PBEsol gives a sheet of Sb2SeTe2 (remark: doubtful) an electron affinity of 4.66 eV.

PBE gives the (111) surface of diamond cubic Si [Fd-3m] (12.6 Å film, hydrogen-capped) an electron affinity of 3.78 eV.

PBE gives a slab model of the (100) surface of zirconium dioxide (about 9 Å thick, with hafnium in place of the outermost zirconium) an electron affinity of 2.04 eV.

PBE predicts that Al substituting for Cr in a sheet of GeCrTe3 (16.7% Al) has an electron affinity of 4.46 eV.

LDA predicts that a (100) slab of ordered In$_{0.5}$Ga$_{0.5}$As$_{0.5}$Sb$_{0.5}$ [Pmm2] (6.6 Å thick film) has an electron affinity of 4.65 eV.

r2SCAN+D4 predicts that a (110) slab of In$_{2}$NP [Pmc2$_{1}$] (6.6 Å thick film) has an electron affinity of 4.21 eV.

Experiment gives SiO2 (amorphous) an electron affinity of 0.9 eV (300 K, approximate). HSE06 predicts that a (001) slab of alpha-cristobalite silicon dioxide [P4$_{1}$2$_{1}$2] (8.6 Å thick film) has an electron affinity of 3.71 eV.

Measurements on V2O5 (Pmmn) find an electron affinity of 6.46 eV. PW91 predicts that a (010) slab of alpha-vanadium(V) oxide [Pmmn] (5.8 Å thick film) has an electron affinity of 4.84 eV.

Measurements on the (10-10) surface of GaN (P63mc) find an electron affinity of 4.06 eV ((10-10) face, scanning tunnelling spectroscopy in vacuum). r2SCAN gives a (10$\bar{1}$0) slab of gallium(III) nitride (5.5 Å thick film) an electron affinity of 3.61 eV.

PBEsol predicts that a (100) slab of ordered Hg$_{0.2}$Mg$_{0.8}$Te [I$\bar{4}$] (5.1 Å thick film) has an electron affinity of 3.68 eV.

PBE+D3(BJ) gives the (11-20) surface of CdHgTe2 [P3m1] (6.9 Å film) an electron affinity of 3.40 eV.

HSE06@PBE predicts that a (11$\bar{2}$0) slab of ordered Mg$_{0.5}$Hg$_{0.5}$Te [R3m] (6.9 Å thick film) has an electron affinity of 3.70 eV.